DFT results

According to DFT-r2SCAN, Zr4GaGe7 [No. 25] has a net magnetization of 0.00 Bohr magnetons per atom.

According to DFT-r2SCAN, SrIr6B4 [No. 191] has an enthalpy of formation of -0.38 eV/atom.

Measurements on Bi2O3 (P21/c) find a bulk modulus of 85.4 GPa (alpha, monoclinic, powder, 300 K, high-pressure synchrotron XRD). At the DFT-r2SCAN level, α-bismuth oxide shows a compression modulus of 54 GPa.

According to phonons alone in r2SCAN, at 300 K, Sr2MgAg2 [No. 15] has an electron mean free path λ at room temperature (r2SCAN, with any SOC correction) of 9.6 nm and a r2SCAN electron-phonon resistivity at room temperature, SOC-corrected where applicable of 22.89 uOhm cm.

At the DFT-r2SCAN level, Ta2NiB2 [P4/mbm] shows a V/N of 11.1 Å^3/atom.

At the DFT-r2SCAN level, the Li4MgPd6Ag4Si16 (110) surface [No. 216] shows a γ_surf of 1.03 J/m^2.

At the r2SCAN+U level, GaTaO4 (gallium tantalate) [No. 109] shows a net magnetization of 0.00 Bohr magnetons per atom.

At the DFT-r2SCAN level, the Ba2Cd6Sn3 (20-21) surface [No. 189] shows a γ_surf of 0.62 J/m^2.

At the r2SCAN+rVV10 level, Th5As4Te [No. 166] shows a mass density of 9.50 g/cm^3, an energy above the lowest-energy combination of other phases of 5 meV/atom, a cohesion energy of 6.18 eV/atom and an electronic DOS g(EF) of 0.58 per eV per atom.

According to DFT-r2SCAN, the Nb3Ni (211) surface [No. 223] (nonmagnetic calculation) has a γ_surf of 2.42 J/m^2.

According to DFT-r2SCAN, the (210) surface of PdPtSi2 [P21/m] has a work function of 5.17 eV.

At the r2SCAN+rVV10 level, the PrGaTe2 (131) surface [No. 63] shows a γ_surf of 0.66 J/m^2.

According to DFT-r2SCAN, Ga2TeSe2 [No. 109] has a phononic thermal conductivity κph parallel to the crystallographic a axis at room temperature from the BTE at the r2SCAN level of 3.04 W/(m·K), a lattice thermal cond. κ_latt ∥ b (T = 300 K, r2SCAN, Boltzmann eq.) of 3.04 W/(m·K), a lattice thermal conductivity κL in the c direction at room temperature from the phonon BTE with the r2SCAN functional of 2.90 W/(m·K), a phonon mean free path at 50% cumulative lattice thermal conductivity at room temperature (BTE, r2SCAN) of 137.0 nm, a κL (avg., isotopically pure, 300 K, r2SCAN-BTE) of 3.04 W/(m·K) and a r2SCAN BTE 4ph share of heat-carrying phonon scattering at room temperature of 14.0 %.

According to Boltzmann equation in r2SCAN, with Se's mass set to 32.1, Zn5Te4Se [No. 160] (temperature: 300, mass of: Se, mass: 32.1) has a relative coherence contribution to the lattice thermal conductivity at room temperature (BTE, r2SCAN, one element's mass changed) of 1.00 %, a Γ_4ph/Γ_total of heat-carrying phonons at room temperature (r2SCAN, BTE, mass of one element changed) of 16.0 %, a Λ50 at room temperature (phonon BTE, r2SCAN, mass of one element changed) of 236.6 nm, a BTE-calculated LTC along the a axis at room temperature using r2SCAN with one element assigned a different mass of 11.57 W/(m·K), a b-axis lattice thermal conductivity at room temperature (BTE, r2SCAN) with the atomic mass of one element changed of 11.57 W/(m·K) and a lattice thermal conductivity along the c axis at room temperature (BTE, r2SCAN, one element's mass modified) of 9.14 W/(m·K).

At the phonons alone in PBEsol, with the spins held in order, at 300 K level, MnFe4SiB2 [No. 140] shows a phonon-limited electron MFP at room temperature of 3.2 nm and a ρph(300 K) of 66.18 uOhm cm.

At the DD-r2SCANH with spin-orbit coupling level, Ga2TeS2 [No. 109] shows a bandgap difference (lowest direct − fundamental, DD-r2SCANH) of 0.04 eV.

According to DFT-HSE06, KAgO [I4/mmm] has a calculated band gap of 2.90 eV.

According to DFT-r2SCAN, the TiCrC2 (10-10) surface [No. 194] has a γ_surf of 2.08 J/m^2.

Measurements on PbTiO3 (P4mm) find a bulk modulus of 81.56 GPa. At the DFT-PBEsol level, tetragonal PbTiO3 [P4mm] shows a compression modulus of 72 GPa.

According to Boltzmann equation in r2SCAN+rVV10, Sr5P8 [No. 12] has an off-diagonal fraction κOD/κL at room temperature (BTE, r2SCAN) of 4.37 %, an anisotropy factor κ_lat(max)/κ_lat(min) at room temperature from the BTE with the r2SCAN meta-GGA of 1.11, a minimum over directions of the lattice thermal conductivity κl at room temperature from r2SCAN Boltzmann transport of 3.05 W/(m·K), an average relative linewidth ⟨Γ/ω⟩ at room temperature from the r2SCAN phonon Boltzmann equation of 2.00 % and an average lattice thermal conductivity at room temperature from the Boltzmann transport equation with r2SCAN of 3.18 W/(m·K).

According to DFT-r2SCAN, La2C [R-3m] has a mass density of 5.69 g/cm^3, an energy above the lowest-energy combination of other phases of -34 meV/atom, a cohesion energy of 5.38 eV/atom and an electronic DOS g(EF) of 0.61 per eV per atom.

At the DFT-PBEsol level, YCo2Ge2 [No. 139] shows a modulus of rigidity of 79 GPa and a tensile modulus of 199 GPa.

According to r2SCAN+rVV10, Bi7Ti4NbO21 [No. 5] has an enthalpy of formation of -2.31 eV/atom.

According to r2SCAN, with a whole hole, BaS2 (barium disulfide) [No. 15] (element: S, hole: whole) has a position of the first maximum in the first derivative of the full-core-hole S K-edge XAS spectrum of 2469.8 eV, a position of the first S K-edge XANES peak (full core hole) of 2470.3 eV, a full-core-hole (FCH) S 1s photoabsorption cross section at the lowest-energy peak of 0.188 Mb and a S K-edge XAS energy at maximum intensity, E_max (FCH) of 2470.3 eV.

At the DFT-r2SCAN level, Lu6Te2S [No. 14] shows an enthalpy of formation of -1.00 eV/atom.

At the DFT-r2SCAN level, Ba3CaGa3 [No. 194] shows an rms electron velocity at the Fermi level of 2.64 10⁵ m/s, a Drude plasma frequency for E ∥ a of 1.89 eV, a plasma frequency along the b axis of 1.89 eV and an ωp (E ∥ c) of 1.61 eV.

According to DFT-HSE06, SnP2S6 [No. 146] has a calculated minimum direct band gap of 2.28 eV.

At the DFT-HSE06 level, BaCuCl3 [No. 63] shows a calculated minimum direct band gap of 4.08 eV.

At the r2SCAN+rVV10 level, Bi2ScS4Cl [C2/m] shows a net magnetization of 0.00 Bohr magnetons per atom.

According to r2SCAN+rVV10, Ta7S12 [No. 12] (remark: the magnetic order is undecided) has a largest local moment of 0.44 μ_B, a net magnetization of 0.00 T, a magnitude of the spin polarisation P at the Fermi energy of 0.00 % and an energetic preference for ferromagnetism over the lowest-lying alternative ordering of 0.0 meV per magnetic atom.

At the r2SCAN+rVV10 level, La5SbTe4 [No. 139] shows a calculated band gap of 0.00 eV.

At the DFT-PBEsol level, SmCuAl [No. 189] shows a compression modulus of 84 GPa.